First-principles data

PBE predicts that In<sub>4</sub>GaAlAs<sub>2</sub>P<sub>4</sub> [Cm] has an average distance from As to its 4 nearest neighbors of 2.569 Å and an average distance from P to its 4 nearest neighbors of 2.538 Å.

EAM (force field) predicts that iron (1 1 1) [Fm-3m] (5.9 Å film) has an E<sub>surf</sub> of 2.16 J m-2. Experiment gives Fe (bcc, Im-3m) a mean surface energy of 2.1 J/m².

HSE06 predicts that a sheet of CdCl2-type CdBr2 [R-3m] (2 layers) has a theoretical E<sub>g</sub> (direct) of 4.281 eV. Measurements on bulk CdBr2 (R-3m) find an optical gap of 4.96 eV (lowest exciton absorption band).

PBEsol predicts that Ge<sub>3</sub>C (11-20) [R3m] (5.4 Å film) has an E<sub>surf</sub> of 0.80 J m-2.

SevenNet-l3i5 (machine-learned potential) gives the neutral point defect v<sub>O</sub> (next to 1 Ga and 3 Zn) in IGZO [R3m] (28-atom cell, from the pure elements) a formation energy E<sub>f</sub> of 4.38 eV.

LDA predicts that SnSeS (1 1 0) [Imma] (8.0 Å film) (remark: doubtful: it includes the strain energy of another functional's geometry) has an E<sub>surf</sub> of 0.43 J m-2.

PW91 gives O substituting for N in BaCa2NSb [P4/mmm] (25% O) (remark: doubtful) a M<sub>tot</sub> per cell of 0.000 μB and a highest spin moment of any atom of 0.000 μB.

LDA gives chalcopyrite copper indium diselenide (1 1 0) [I-42d] (4.1 Å film) a valence band maximum below the vacuum level of 5.47 eV. In experiments on CuInSe2 (I-42d), the ionisation energy is 5.65 eV (single crystal, (011) face, photoelectron spectroscopy).

PBE+D3 gives an isolated sheet of AlIn<sub>4</sub>GaSe<sub>6</sub> (remark: doubtful: it includes the strain energy of another functional's geometry) a ΔE<sub>f</sub> of -0.52 eV atom⁻¹.

PBE gives Zn<sub>4</sub>Te<sub>3</sub>Se [P-43m] a reciprocal of the direction-averaged inverse hole effective mass of 0.179 m0, a Hill shear modulus of 23.49 GPa, a polycrystalline Young's modulus (Hill) of 60.19 GPa, a maximum zone-centre vibrational frequency of the computational cell of 177.4 cm^-1 and a ZnTe–ZnSe mixing energy (F-43m endmembers as reference) of 15.82 meV/atom.

LAK predicts that the neutral point defect H<sub>i</sub> in PtSSe [P-3m1] (24-atom cell) has a DOS near E<sub>F</sub> (about ±0.4 eV) of 0.167 states/eV per atom.

LAK predicts that InSbSeTe<sub>2</sub> [R3m] has a conduction-band effective mass of 0.23 m0.